First-principles data

orthorhombic MnNi$_{4}$P [Pmn2$_{1}$] by r2SCAN -> volumetric mass density 7.85 g/cm³, E$_{hull}$ (compound itself excluded from the hull) 80 meV/atom, cohesive energy (E$_{coh}$) 4.53 eV per atom, electronic density of states at the Fermi level N(E$_{F}$) 0.71 per eV per atom
monoclinic Tl$_{2}$NiMnBr$_{6}$ [P2$_{1}$/c] by r2SCAN+U+rVV10 -> cell volume per atom 27 Å³ per atom
monoclinic Tl$_{2}$Hg$_{3}$Te$_{4}$ [C2/c] by HSE06 -> computed bandgap 1.3 eV; vs experiment: optical gap 0.9 eV (at an unstated temperature)
triclinic RuBr$_{2}$Cl$_{6}$ [P$\bar{1}$] by optB86b-vdW -> total magnetic moment per atom 0.0 μ_B/atom
hexagonal PbLuAgF$_{6}$ [P$\bar{6}$] by PBE0 -> total magnetic moment per atom 0.0 μ_B/atom
tetragonal NiPd$_{2}$Zn [P4/mmm] by r2SCAN -> total magnetic moment per atom 0.3 μ_B/atom
Sc2Rh6B [Fm-3m] by PBE -> volumetric mass density 9.25 g/cm³, E$_{hull}$ (compound itself excluded from the hull) -72 meV/atom, cohesive energy (E$_{coh}$) 6.19 eV per atom, electronic density of states at the Fermi level N(E$_{F}$) 0.64 per eV per atom
cubic CaAg$_{6}$O$_{8}$ [Fm$\bar{3}$m] by r2SCAN -> formation energy per atom -0.6 eV per atom
orthorhombic Li$_{4}$BeO$_{3}$ [C222$_{1}$] by HSE06 -> computed E$_{g}$ (direct) 7.23 eV
rhombohedral ReZn [R$\bar{3}$m] by r2SCAN -> volumetric mass density 14.36 g/cm³, cohesive energy (E$_{coh}$) 4.45 eV per atom, electronic density of states at the Fermi level N(E$_{F}$) 0.34 per eV per atom
triclinic Ba$_{2}$Cr$_{3}$NiAs$_{4}$ [P$\bar{1}$] by r2SCAN -> largest atomic magnetic moment 3.25 Bohr magnetons, magnetization 0.52 T, abs(P(E$_{F}$)) 100 %, lowest energy among non-FM spin configurations, referenced to FM 22 meV per magnetic atom
NdMnPdGe2 [I-4m2] by r2SCAN -> cell volume per atom 19 Å³ per atom
BaPd [Cmcm] by r2SCAN+rVV10 -> formation energy per atom -0.6 eV per atom
spinel cadmium chromite [Fd$\bar{3}$m] by r2SCAN -> total magnetic moment per atom 0.0 μ_B/atom
Li3MnPS [I212121] by a study of an altermagnet's splitting in HSE06 (with r2SCAN's k-mesh correction) (remark: from a coarse k-mesh) -> HSE06 mean altermagnetic band splitting 0.155 eV
KH2AsO4 [I-42d] by an optimally tuned hybrid (PBE-based, with a spin-orbit correction) -> computed band gap indirectness (E$_{dir}$ − E$_{g}$) from the optimally tuned hybrid 0.02 eV
cubic ZrFe$_{4}$Al [F$\bar{4}$3m] by r2SCAN -> volumetric mass density 6.95 g/cm³, cohesive energy (E$_{coh}$) 4.84 eV per atom, electronic density of states at the Fermi level N(E$_{F}$) 0.73 per eV per atom
trigonal ErAgTe$_{2}$ [P3m1] by optB86b-vdW -> formation energy per atom -0.8 eV per atom
monoclinic RbMn$_{2}$FeS$_{4}$ [P2] by r2SCAN -> total magnetic moment per atom 0.6 μ_B/atom
orthorhombic UO$_{2}$Cl [Cmcm] by PBEsol (remark: the magnetic order is undecided) -> largest atomic magnetic moment 0.85 Bohr magnetons, magnetization 0.00 T, lowest energy among non-FM spin configurations, referenced to FM -3 meV per magnetic atom
trigonal CsAu$_{3}$S$_{2}$ [P$\bar{3}$m1] by G0W0 from r2SCAN (with r2SCAN's spin-orbit coupling added) -> computed direct bandgap E$_{g}$,dir (G0W0 with SOC) 2.97 eV, computed minimum direct gap minus fundamental gap from G0W0 with spin-orbit coupling 0.00 eV
NaBeSb [P63/mmc] by DD-RSH-CAM with spin-orbit coupling -> offset of the lowest direct gap above the band gap calculated with DD-RSH-CAM 0.82 eV
rhombohedral LiRhSe$_{2}$ [R3m] by PBEsol, harmonic -> minimum PBEsol ω$_{opt}$ at Γ (< 0 if imaginary) 153 cm^-1, highest Γ-point phonon frequency without LO-TO splitting (PBEsol) 393 cm^-1, PBEsol frequency of the softest cell-doubling mode (negative values denote imaginary modes) 9 cm^-1, most negative imaginary-mode wavenumber calculated with the PBEsol functional (0 if none) 0 cm^-1, ω$_{max}$ (PBEsol phonons) 436 cm^-1, average phonon wavenumber in GGA-PBEsol 203 cm^-1
Ba2SbI [Fm-3m] by HSE06 -> computed E$_{g}$ (direct) 1.50 eV